Simulation summary

InAl4P2As3 [Imm2], Sn substituting for Al (site 1 of 4), 1 in 12
functional: r2SCAN
lattice constant a: 4.033 angstrom
length of lattice vector b: 4.059 angstrom
c-axis lattice parameter: 28.53 angstrom
mean dopant-site bond length (CN = 4): 2.632 angstrom
change in cell volume per atom: 1.975 %

ZrMn4In [F-43m], Ti substituting for Zr, 1 in 4
functional: PBEsol
lattice constant a: 6.837 angstrom
mean dopant-site bond length (CN = 16): 2.829 angstrom
change in cell volume per atom: -1.477 %

IrLi5O4 [C2/m, no. 12]
functional: PBEsol
lattice constant a: 4.726 angstrom
length of lattice vector b: 9.211 angstrom
c-axis lattice parameter: 4.739 angstrom

barium metatantalate [C2/m, no. 12], Nb_Ta, sublattice concentration 1/12
functional: HSE06
lattice constant a: 9.986 angstrom
length of lattice vector b: 3.903 angstrom
c-axis lattice parameter: 7.878 angstrom
mean dopant-site bond length (CN = 6): 2.020 angstrom
change in cell volume per atom: -0.013 %

Hf2N4Ti3 [P-3m1, no. 164], O_N (site 2 of 2), sublattice concentration 1/16
functional: r2SCAN
lattice constant a: 3.099 angstrom
c-axis lattice parameter: 12.43 angstrom
mean dopant-site bond length (CN = 6): 2.281 angstrom
change in cell volume per atom: 0.211 %

A15 CoV3, Ru_V, sublattice concentration 1/24
functional: r2SCAN
lattice constant a: 4.618 angstrom
mean dopant-site bond length (CN = 14): 2.692 angstrom
change in cell volume per atom: 0.137 %

PtZn7 [Fm-3m, no. 225], Ni_Pt, sublattice concentration 1/4
functional: r2SCAN
lattice constant a: 7.613 angstrom
mean dopant-site bond length (CN = 12): 2.641 angstrom
change in cell volume per atom: -1.403 %

PtS [P42/m], I substituting for S, 1 in 16
functional: r2SCAN
lattice constant a: 6.520 angstrom
c-axis lattice parameter: 6.667 angstrom
mean dopant-site bond length (CN = 4): 2.553 angstrom
change in cell volume per atom: 2.951 %

Pd8Pt [I4/mmm, no. 139]
functional: r2SCAN
lattice constant a: 8.289 angstrom
c-axis lattice parameter: 3.917 angstrom
crystallographic density D_x: 12.92 g/cc
mean nearest-neighbour (NN) spacing: 2.761 angstrom
smallest interatomic separation: 2.760 angstrom

LaSc2Zn [P4/mmm, no. 123], Lu_Sc, sublattice concentration 1/16
functional: r2SCAN
lattice constant a: 3.382 angstrom
c-axis lattice parameter: 8.700 angstrom
mean dopant-site bond length (CN = 13): 3.329 angstrom
change in cell volume per atom: 0.602 %

In7GaSe5S3 [P3m1], Cl substituting for S (site 3 of 3), 1 in 12
functional: r²SCAN+D3(BJ)
lattice constant a: 3.936 angstrom
c-axis lattice parameter: 33.27 angstrom
mean dopant-site bond length (CN = 3): 2.729 angstrom
change in cell volume per atom: 0.389 %

AgNi2Sn [Ama2, no. 40]
functional: r2SCAN
lattice constant a: 4.409 angstrom
length of lattice vector b: 9.719 angstrom
c-axis lattice parameter: 5.424 angstrom
crystallographic density D_x: 9.829 g/cc
mean nearest-neighbour (NN) spacing: 2.601 angstrom
smallest interatomic separation: 2.595 angstrom

LiMoS2 [P-1, no. 2]
functional: r2SCAN
lattice constant a: 6.263 angstrom
length of lattice vector b: 6.645 angstrom
c-axis lattice parameter: 6.775 angstrom

In2Pt3 [P63/mmc, no. 194], Sn_In (site 1 of 3), sublattice concentration 1/16
functional: r2SCAN
lattice constant a: 5.615 angstrom
c-axis lattice parameter: 13.83 angstrom
mean dopant-site bond length (CN = 6): 2.703 angstrom
change in cell volume per atom: 0.099 %

epsilon-titanium monoxide, Ce_Ti (6-fold site), 5.56% Ce-doped
functional: r2SCAN
lattice constant a: 5.036 angstrom
c-axis lattice parameter: 2.921 angstrom
mean dopant-site bond length (CN = 6): 2.284 angstrom
change in cell volume per atom: 4.236 %

4H-niobium diselenide [P-6m2, no. 187]
functional: r²SCAN+D3(BJ)
lattice constant a: 3.461 angstrom
c-axis lattice parameter: 25.23 angstrom
lab value: a = 3.44, c = 25.24 Å (4-layer polytype, refined powder X-ray diffraction)

Co4Sn6Y [I-42m, no. 121]
functional: r2SCAN
lattice constant a: 6.663 angstrom
c-axis lattice parameter: 9.311 angstrom
crystallographic density D_x: 8.332 g/cc
mean nearest-neighbour (NN) spacing: 2.564 angstrom
smallest interatomic separation: 2.496 angstrom

Al3Au2Y3 [P31m, no. 157]
functional: r2SCAN
lattice constant a: 7.253 angstrom
c-axis lattice parameter: 3.937 angstrom

CoIr7 [Fm-3m, no. 225], Pd_Co, sublattice concentration 1/4
functional: r2SCAN
lattice constant a: 7.655 angstrom
mean dopant-site bond length (CN = 12): 2.741 angstrom
change in cell volume per atom: 0.553 %

N5Nb4 [I4/m, no. 87], P_N (5-fold site), sublattice concentration 1/20
functional: r2SCAN
lattice constant a: 6.918 angstrom
c-axis lattice parameter: 4.332 angstrom
mean dopant-site bond length (CN = 5): 2.419 angstrom
change in cell volume per atom: 2.337 %

Ir3V2Zn [P4/mmm, no. 123], Al_Zn, sublattice concentration 1/4
functional: r2SCAN
lattice constant a: 2.795 angstrom
c-axis lattice parameter: 10.48 angstrom
mean dopant-site bond length (CN = 12): 2.698 angstrom
change in cell volume per atom: -0.183 %

MnWO4 [P2/c]
functional: r2SCAN
lattice constant a: 4.787 angstrom
length of lattice vector b: 5.755 angstrom
c-axis lattice parameter: 5.004 angstrom
lab value: a = 4.823, b = 5.753, c = 4.992 Å (monoclinic wolframite, 1.5 K, diffraction, on the paper's own axes)

alpha-vanadium pentoxide [Pmmn, no. 59], Pb_V, sublattice concentration 1/8
functional: r2SCAN
lattice constant a: 3.571 angstrom
length of lattice vector b: 12.14 angstrom
c-axis lattice parameter: 4.185 angstrom
mean dopant-site bond length (CN = 5): 2.122 angstrom
change in cell volume per atom: 1.736 %

ordered HgS0.25Te0.75 [R3m, no. 160], In_Hg (site 4 of 4), sublattice concentration 1/16
functional: r2SCAN
lattice constant a: 4.563 angstrom
c-axis lattice parameter: 44.55 angstrom
mean dopant-site bond length (CN = 4): 2.745 angstrom
change in cell volume per atom: 0.976 %